formula & space group & case & functional & remark & result & measured \\
\hline
Hf3OsCu2 & P-3m1 & - & DFT (r2SCAN) & - & G-modulus 65 GPa; elastic modulus (E) 171 GPa & - \\
triclinic Ba$_{3}$Al$_{3}$N$_{5}$(10-1) slab & P-1, No. 2 & - & band alignment in G0W0 (on r2SCAN's bands) & - & ionisation potential of the most stable crystal face from one-shot GW 2.67 eV; electron affinity from one-shot GW -0.37 eV & - \\
cubic MgIn$_{3}$ & Pm-3m, No. 221 & - & r2SCAN+rVV10 & - & volume per atom 23.9 Å3/atom & - \\
hexagonal CeZnGe & P6$_{3}$/mmc, No. 194 & - & DFT (r2SCAN) & the magnetic order is undecided & largest atomic magnetic moment 1.05 μ_B; magnetic polarization J 0.00 T; absolute DOS spin polarization at E$_{F}$ 0.00 %; min(E$_{non}$-FM) − E$_{FM}$ 0.0 meV per magnetic atom & - \\
TiSn3O8 & Immm & (001) surface & r2SCAN+rVV10 & - & χ (semilocal DFT) 5.20 eV; ionization energy (IE) calculated with a semilocal XC functional 7.79 eV & - \\
monoclinic Ag$_{2}$ZnIn$_{2}$S$_{5}$ & Cm, No. 8 & - & r2SCAN+rVV10 & - & lowest E$_{f}$ (antisite pair) 0.05 eV & - \\
orthorhombic Ba$_{2}$Si$_{5}$N$_{8}$ & Pmn2$_{1}$, No. 31 & calcium interstitial & r2SCAN, against HSE06's band edges & - & donor level below the CBM 0.29 eV; energy separation between the deepest defect level and the nearest band edge 1.13 eV & - \\
orthorhombic TaNi$_{2}$Te$_{2}$ & Pnma, No. 62 & - & r2SCAN+rVV10 & - & ρ$_{calc}$ 9.27 g/cm3; formation energy with respect to competing phases 4 meV/atom; cohesive energy 4.98 eV per atom; total DOS at the Fermi energy 0.47 per eV per atom & - \\
tetragonal CuIn$_{2}$AsS$_{2}$ & I-4m2, No. 119 & neutral vacancy on the copper sublattice, under copper-rich conditions & DFT (r2SCAN) & - & defect formation energy 0.78 eV & - \\
tetragonal cadmium diarsenide (CdAs$_{2}$) & I4$_{1}$22, No. 98 & - & HSE06+D3 & - & heat of formation -0.07 eV per atom & formation enthalpy -23.4 kJ/mol (emf of a molten-salt cell) \\
monoclinic Sc$_{2}$Se$_{2}$S & C2/m, No. 12 & - & r2SCAN+rVV10 & - & calculated minimum direct band gap 1.74 eV & - \\
tetragonal tribarium silicate (Ba$_{3}$SiO$_{5}$) & I4/mcm, No. 140 & - & r2SCAN0 & - & volume per atom 16.5 Å3/atom & volume 16.62 Å³/atom (diffraction) \\
BiIn3Te3 & Cm & (40-1) surface & r2SCAN+rVV10 & perhaps lowered by a distortion & γ$_{surf}$ 0.43 J/m^2 & - \\
dolomite-type barium titanium borate & - & - & a search for surface states (r2SCAN) & may differ on a face or cut of like energy & surface band gap (semilocal DFT) 2.62 eV & - \\
monoclinic Ta$_{8}$Sn & C2/m, No. 12 & - & DFT (r2SCAN) & - & G-modulus 65 GPa; elastic modulus (E) 175 GPa & - \\
Na2Te4O9 & P-1 & - & hybrid DFT (HSE06) & - & calculated minimum direct band gap 4.53 eV; calculated band gap including spin-orbit coupling 4.38 eV; ρ$_{calc}$ 4.77 g/cm3; formation energy with respect to competing phases -10 meV/atom & - \\
orthorhombic Ba$_{2}$WO$_{5}$ & Pnma, No. 62 & - & r2SCAN+rVV10 & - & elongation of the Wulff shape 1.39; particle flatness (Wulff model) 1.08; surface area fraction of the dominant form on the equilibrium crystal shape 39 %; Wulff-shape surface energy Σγ_hkl A$_{hkl}$/ΣA_hkl 0.78 J/m^2; energy of formation of a 5 nm nanocrystal -2.917 eV per atom; Wulff shape sphericity Ψ 0.902 & - \\
rock-salt TaC & Fm-3m & (100) surface & RPBE & - & E$_{ad}$ of H using RPBE 0.14 eV; E$_{ad}$ of N using RPBE 0.35 eV; RPBE adsorption energy difference E$_{ads}$(H) − E$_{ads}$(N) -0.216 eV & - \\
Zr2CuGa3 & Cm & (111) surface & DFT (r2SCAN) & - & γ$_{surf}$ 1.59 J/m^2 & - \\
rhombohedral Cu$_{12}$Nb$_{3}$SbTe$_{16}$ & R3m, No. 160 & spin polarization neglected & HSEsol & - & heat of formation -0.29 eV per atom & - \\
orthorhombic RbPrZnSe$_{3}$ & Cmcm, No. 63 & - & DFT (r2SCAN) & - & heat of formation -1.61 eV per atom & - \\
tetragonal WRh$_{4}$Zn$_{3}$ & P4/mmm, No. 123 & neutral vacancy on the zinc sublattice, under zinc-rich conditions & DFT (r2SCAN) & - & defect formation energy 1.46 eV & - \\
MgHgTe2 & I-42d & neutral Hg vacancy & r2SCAN+rVV10 & - & total magnetic moment change ΔM upon vacancy formation 0.00 μ_B & - \\
orthorhombic Sc$_{16}$RuMo$_{7}$O$_{48}$ & Fmmm, No. 69 & - & DFT (r2SCAN) & - & G-modulus 88 GPa; elastic modulus (E) 230 GPa & - \\
CoZnSb2 & P-3m1 & (0001) surface, no spin & DFT (r2SCAN) & - & γ$_{surf}$ 0.84 J/m^2 & - \\
triclinic Ba$_{7}$CaTi$_{20}$O$_{36}$ & P1, No. 1 & - & r2SCAN+U & - & bulk modulus B 152 GPa & - \\
rocksalt indium monoselenide(111) slab & Fm-3m, No. 225 & - & DFT (r2SCAN) & - & WF 3.90 eV & InSe (R3m): work function 4.5 eV ((001) face, XPS secondary-electron cutoff) \\
triclinic VSe$_{5}$(010) slab & P-1, No. 2 & - & r2SCAN+rVV10 & - & valence band maximum below the vacuum level 4.88 eV & - \\
stannite Cu$_{2}$ZnSiTe$_{4}$ & I-42m, No. 121 & cobalt interstitial & r2SCAN+rVV10, against HSE06's band edges & - & donor level below the CBM 0.42 eV; energy separation between the deepest defect level and the nearest band edge 0.42 eV & - \\
monoclinic BaReN$_{3}$(110) slab & C2/c, No. 15 & - & DFT (r2SCAN) & - & valence band maximum below the vacuum level 4.74 eV & - \\
beta-tin(411) slab & - & - & r2SCAN+rVV10 & perhaps lowered by a distortion & γ$_{surf}$ 0.68 J/m^2 & Sn (I41/amd): mean surface energy 0.685 J/m² (in Sn vapour, wire stretching) \\
Ba3Au4Sb4 & C2/m & (40-1) surface & r2SCAN+rVV10 & - & WF 3.14 eV & - \\